| Crystal | Space group | Case | Theory | Remark | Result | experimental value |
|---|---|---|---|---|---|---|
| Cr3Ir2Au2 | I4/mmm | (001) face | GGA-PBEsol | - | WF 4.6 eV | - |
| MgNiPt5Au3 | C2/m | - | r2SCAN meta-GGA | - | calculated bandgap energy 0.0 eV | - |
| InSbS4 | P2/m | neutral sulfur-site vacancy, S-rich | r2SCAN+rVV10 | - | formation energy 0.6 eV | - |
| OsIr2 | I4/mmm | (103) surface | r2SCAN+rVV10 | - | WF 5.5 eV | - |
| Be13C5N2 | C2 | - | diffusion Monte Carlo on cohesion (with LDA's fixed nodes, against r2SCAN) | - | change in cohesive energy on going from DFT to diffusion QMC -0.29 eV per atom | - |
| L12 PtAu3 | - | - | r2SCAN meta-GGA | - | average volume per atom 17 Å³/atom | - |
| V4Os | R-3m | - | r2SCAN meta-GGA | - | magnetic moment 0.0 μ_B/atom | - |
| MoNi4Cu2Bi | I-4m2 | - | r2SCAN meta-GGA | - | formation energy from the elements 0.0 eV per atom | - |
| Ca3SnGe2(BO3)6 | P-1 | - | r2SCAN meta-GGA | - | ρ_calc 3.94 g/cm^3; energy relative to competing phases 11 meV/atom; crystal binding energy relative to isolated atoms 6.12 eV per atom | - |
| KSbF5 | P1 | - | r2SCAN+rVV10 | - | average volume per atom 16 Å³/atom | - |
| CdSiP2 (cadmium silicon diphosphide) | Pna2_1 | - | HSE06 hybrid DFT | - | calculated bandgap energy 2.3 eV | CdSiP2 (chalcopyrite, I-42d): band gap 2.1 eV (300 K) |
| Cs2LiCeF6 | Fm-3m | - | r2SCAN+U | - | calculated minimum direct energy gap 2.37 eV | - |
| HfTiTc | I4mm | no spin | r2SCAN meta-GGA | - | formation energy from the elements -0.4 eV per atom | - |
| YCuMg3S5 | C2/m | - | a hybrid's calculation of manganese's light (HSE06 ΔSCF on r2SCAN+U's structure, scaled to measurement) | - | emission energy Eem of Mn²⁺ 1.88 eV | - |
| CsRb2Cu3(AsO4)2 | R-3m | - | HSE06 hybrid DFT | - | calculated bandgap energy 3.5 eV | - |
| HfZrN2IBr | P2 | carbon-for-nitrogen substitution | r2SCAN+rVV10, against HSE06's band edges | - | classical capture barrier height in the configuration coordinate diagram 3.50 eV; acceptor PL peak energy 1.96 eV | - |
| K2PdSiTe4 | I4/mcm | - | r2SCAN+rVV10 | - | calculated bandgap energy 1.0 eV | - |
| Rb2HgI2Cl2 | P2_1/m | (11-1) face | r2SCAN+rVV10 | - | surface energy γ 0.2 J m⁻² | - |
| pyrochlore neodymium dititanate | - | - | HSE06 hybrid DFT | - | formation energy from the elements -3.4 eV per atom | - |
| Tl2Si4O9 | P6_3/m | - | r2SCAN meta-GGA | - | formation energy from the elements -2.6 eV per atom | - |
| PdMo13S26 | R3 | - | HSE06+D3 | - | ρ_calc 5.37 g/cm^3; energy relative to competing phases 37 meV/atom | - |
| V3O2Te4 | C2/m | - | r2SCAN+rVV10 | the magnetic order is undecided | magnetic moment 0.6 μ_B/atom | - |
| Li6Mg2Cd3ZnTe6Br6 | Pm | (21-6) face | r2SCAN meta-GGA | - | surface energy γ 0.2 J m⁻² | - |
| CsSc3Ru2Sn | I4/mmm | (001) surface | GGA-PBEsol | - | surface energy γ 0.0 J m⁻² | - |
| LiAlSnSiN4 | I-4 | - | the study of doping limits (r2SCAN, against HSE06's band edges) | - | EF − EV at the p-type doping limit 1.62 eV; upper limit of the Fermi level under n-type doping, measured down from the CBM 0.79 eV | - |
| Ho3Pa3Hf2O16 | Im-3m | - | HSE06 hybrid DFT | - | ρ_calc 10.23 g/cm^3; energy relative to competing phases 58 meV/atom | - |
| KLaTe2 | R-3m | (0001) face | r2SCAN meta-GGA | - | E_vac − E_VBM 2.7 eV | - |
| cubic yttrium sesquioxide | - | - | r2SCAN0 | - | formation energy from the elements -3.9 eV per atom | formation enthalpy -1905.3 kJ/mol, or -3.9494 eV/atom (298 K) |
| gamma-caesium lead chloride | - | - | r2SCAN+rVV10 | - | formation energy from the elements -1.8 eV per atom | - |
| Ca3MgTe4 | I4/mmm | - | r2SCAN meta-GGA | - | calculated bandgap energy 1.5 eV | - |
| HgSO4 (mercury(II) sulfate) | Pmn2_1 | - | r2SCAN+rVV10 | - | donor level depth EC − ED (hydrogenic model) 60.23 meV; donor Bohr radius 11.0 Å; static permittivity εs in the screened Coulomb potential of a point charge 11.4 | - |
| NaAgMoO4 | Imma | (001) face, another cut | r2SCAN meta-GGA | may be polar | surface energy γ 0.9 J m⁻² | - |